{"formula": "Be3HgS4", "sg": "P-43m", "xc": "DFT (PBEsol)", "bulk modulus [GPa]": 86}
{"formula": "ordered Na0.25Li0.75H", "sg": "Pm-3m", "xc": "DFT (PBEsol)", "bulk modulus [GPa]": 33}
{"formula": "cristobalite-like BPO4", "case": "at 8 GPa", "observed": "BPO4 (I-4): bulk modulus = 56 GPa (powder, high-pressure X-ray diffraction)", "xc": "DFT (PBEsol)", "bulk modulus [GPa]": 88}
{"formula": "ordered Sc0.5Al0.5N", "sg": "P4/mmm", "case": "+3.6% uniaxial strain along [110]", "xc": "DFT (PBEsol)", "bulk modulus [GPa]": 206}